First-principles data

r2SCAN run on PbBr2 (P63/m, No. 176) finished: net spin moment = 0.0 Bohr magnetons per atom
r2SCAN+U run on Cs2MgVF6 (Fm-3m, No. 225) finished: theoretical Eg^dir = 3.68 eV
r2SCAN+rVV10 run on U3Ni3Sb4 (I-43d, No. 220) finished: theoretical band gap = 0.2 eV [measured: band gap 0.27 eV (Y3Au3Sb4 type, polycrystal, thermal gap from exp(Eg/2kT) fit above about 230 K, resistivity and Hall effect)]
r2SCAN+rVV10 run on Mn3Ti2V3O12 (P1) finished: maximum on-site magnetic moment = 3.96 Bohr magnetons, magnetization = 0.11 T, energy of the lowest non-ferromagnetic order relative to the ferromagnetic state = -23 meV per magnetic atom
r2SCAN run on NiVO(PO4) (C2/c, No. 15) finished: maximum on-site magnetic moment = 1.68 Bohr magnetons, magnetization = 0.54 T, energy of the lowest non-ferromagnetic order relative to the ferromagnetic state = 1.1 meV per magnetic atom
r2SCAN+rVV10 run on Bi3O3(OH)S (Cmc21) finished: net spin moment = 0.0 Bohr magnetons per atom
r2SCAN run on CsBaF3 (P63/mmc) finished: mass density = 3.89 g/cc, energy above the convex hull of competing phases = 180 meV per atom, cohesive energy per atom = 4.54 eV/atom
HSE06 run on Li4SiO4 (P42/nmc, No. 137) finished: formation energy per atom = -2.4 eV/atom [measured: Li4SiO4 (P21/m): formation enthalpy -543.2 kcal/mol, or -2.617 eV/atom (single crystal, 298 K)]
HSE06 run on Ag3TaS4 (Pmn21, No. 31) finished: theoretical band gap = 2.4 eV
r2SCAN+U run on CdNiF4 (P-421m, No. 113) finished: maximum on-site magnetic moment = 1.76 Bohr magnetons, magnetization = 0.00 T, energy of the lowest non-ferromagnetic order relative to the ferromagnetic state = -17.1 meV per magnetic atom
r2SCAN+U run on Cr2O3F (Amm2, No. 38) finished: mass density = 4.74 g/cc, energy above the convex hull of competing phases = 9 meV per atom, DOS(EF) = 0.17 per eV per atom
r2SCAN run on Rb4NiO3 (R3, No. 146) finished: formation energy per atom = -1.1 eV/atom
r2SCAN+U+rVV10 run on SrMn2O4 (P21/m, No. 11) finished: maximum on-site magnetic moment = 3.33 Bohr magnetons, magnetization = 0.00 T, energy of the lowest non-ferromagnetic order relative to the ferromagnetic state = -69.8 meV per magnetic atom
r2SCAN run on K4Nb(CN)8 (I-4, No. 82) finished: volume = 19 A^3/atom
PBE run on Na4LiB3O6 (Im-3m, No. 229) finished: mass density = 2.00 g/cc, energy above the convex hull of competing phases = 289 meV per atom, cohesive energy per atom = 4.83 eV/atom, DOS(EF) = 0.07 per eV per atom
r2SCAN run on SrAgP (P63/mmc) finished: volume = 23 A^3/atom [measured: volume 23.09 Å³/atom (diffraction)]
PBE run on CrZn2 (P6/mmm, No. 191) finished: formation energy per atom = 0.1 eV/atom
r2SCAN run on PbF2 (Fm-3m) finished: mass density = 7.84 g/cc, cohesive energy per atom = 4.08 eV/atom [measured: density 7.79 g/cm³ (fluorite, 300 K, X-ray density); PbF2 (phase not stated): cohesive energy 244.2 kcal/mol]
PBE run on Mn (P6/mmm, No. 191) finished: volume = 11 A^3/atom [measured: Mn (I-43m): volume 12.20 Å³/atom (diffraction)]
PBE run on CsBaBi (P4/nmm, No. 129) finished: volume = 56 A^3/atom
r2SCAN+U run on SrCrO4 (P6222, No. 180) finished: net spin moment = 0.0 Bohr magnetons per atom
r2SCAN+rVV10 run on CaY2ThTe6 (C2/m, No. 12) finished: formation energy per atom = -1.6 eV/atom
r2SCAN run on NbCoCuAl4 (P4/mmm) finished: bulk modulus = 143 GPa
r2SCANh run on HfSnO4 (I41/a) finished: volume = 11 A^3/atom